Computed values

formula, space group, system, lab value, theory, remark, result
HfTi3O8, Cm, -1.5% biaxial strain in the (001) plane, -, PBE, -, unit-cell edge length a 12.46 Å; unit-cell parameter b 3.801 Å; c lattice constant 8.897 Å; crystallographic density Dx 4.896 g/cm^3; avg. NN distance rNN 1.855 Å; shortest bond length from Ti to its first coordination sphere 1.748 Å
cubic CsTlCl3, Fm-3m, -, -, LDA, -, effective mass of electrons 0.29 m_e
rhombohedral Fe2Co4AgSi, R-3m, -, -, PET-OMat-S (machine-learned potential), without LO-TO splitting, highest optical phonon frequency at Γ 369 cm^-1
L12 AuCu3, -, "biaxial ε∥ = -1.6%, (001) plane", unstrained AuCu3 (Pm-3m): volume 13.08 Å³/atom (diffraction), PBE, -, cell volume per atom 13.4 Å³/atom
Sn3Ge3N8, Pm, "-3% biaxial strain in the (001) plane, other dimensions held", -, PBEsol, -, strain energy Es 23.28 meV atom⁻¹; mean biaxial stress (tension positive) -9.156 GPa
orthorhombic Tl2Ga2SeTe3, Fmm2, "biaxial ε∥ = +2%, (100) plane", -, PET-OMat-S (machine-learned potential), -, cell volume per atom 32.5 Å³/atom
In6CS, P-6m2, -, -, MACE-MPA-0 (machine-learned potential), -, lowest optical-branch frequency at the BZ center (negative for an imaginary mode) -159.3 cm^-1
tetragonal Au2HgSnTe4, I-42m, under 1 GPa, -, LDA, -, "near-Fermi-level density of states (DOS, window half-width ≈ 0.2 eV) 0.158 states/eV per atom"
cubic Sr2HfSnO6, Fm-3m, -, -, PBE, doubtful, directionally averaged hole effective mass (harmonic mean) 1.226 m_e
CaPbPt3O8, R3m, -, -, HSE06@PBE, -, calculated minimum vertical band gap 2.047 eV
PbBi, P4/mmm, -3% biaxial strain in the (110) plane, -, PBEsol, -, "near-Fermi-level density of states (DOS, window half-width ≈ 0.2 eV) 0.515 states/eV per atom; ⟨vF⟩ 10.90 10⁵ m/s; mean biaxial stress (tension positive) -0.532 GPa"
MgHgZn2Te4, P-4m2, -1.5% uniaxial strain along [100], -, PET-OMat-S (machine-learned potential), -, lowest optical-branch frequency at the BZ center (negative for an imaginary mode) 28.73 cm^-1
cubic CdF2, -, under 4 GPa, CdF2 (Fm-3m) at ambient pressure: melting point 1075 °C, r2SCAN, -, directionally averaged hole effective mass (harmonic mean) 2.747 m_e; Tm 1269 K
tetragonal MnFePdNi5, P4/mmm, "biaxial ε∥ = +0.8%, (100) plane", -, PBEsol, -, cell volume per atom 11.4 Å³/atom
monoclinic LuScTa2O8, P2, -, -, SevenNet-l3i5 (machine-learned potential), -, bulk modulus K 160 GPa
orthorhombic MgCoO2, Pmmm, using the CdCoO2 cell parameters, -, MS2, -, largest local spin magnetic moment μ_spin 2.654 μB
orthorhombic Ba2SrZr3O9, Amm2, -, -, rigid-ion Morse (force field), doubtful, lowest optical-branch frequency at the BZ center (negative for an imaginary mode) 72.14 cm^-1
rhombohedral GaInO3, R-3c, using the ScInO3 cell parameters, -, PBE, -, avg. NN distance rNN 2.105 Å; average nearest-neighbor distance at the 6-coordinate Ga site 2.103 Å
monoclinic GeSn2N4, P21/m, "biaxial ε∥ = +1%, (001) plane", -, PBE, -, unit-cell edge length a 8.713 Å; unit-cell parameter b 3.377 Å; c lattice constant 8.653 Å; crystallographic density Dx 5.501 g/cm^3; avg. NN distance rNN 1.945 Å; shortest bond length from N to its first coordination sphere 1.849 Å
tetragonal SnGeSi6, P-42m, under 0.5 GPa, -, SevenNet-0 (machine-learned potential), -, cell volume per atom 22.0 Å³/atom
monoclinic Y2GeSiO7, Cm, "biaxial ε∥ = +1%, (010) plane", -, SevenNet-l3i5 (machine-learned potential), -, strain energy Es 1.758 meV atom⁻¹; mean biaxial stress (tension positive) 2.019 GPa
rhombohedral WCo3GeSi3, R3, -, -, PBE, -, ΔEf -0.28 eV per atom
trigonal PbGeP2, P3m1, "biaxial ε∥ = -1.2%, (0001) plane", -, r²SCAN+D3(BJ), -, unit-cell edge length a 3.755 Å; c lattice constant 8.719 Å; crystallographic density Dx 5.331 g/cm^3; avg. NN distance rNN 2.396 Å; shortest bond length from P to its first coordination sphere 2.288 Å; longest center-to-vertex distance in the P coordination polyhedron 2.387 Å
LuTaO4, P-4m2, -, -, PBE, doubtful, effective mass of electrons 0.68 m_e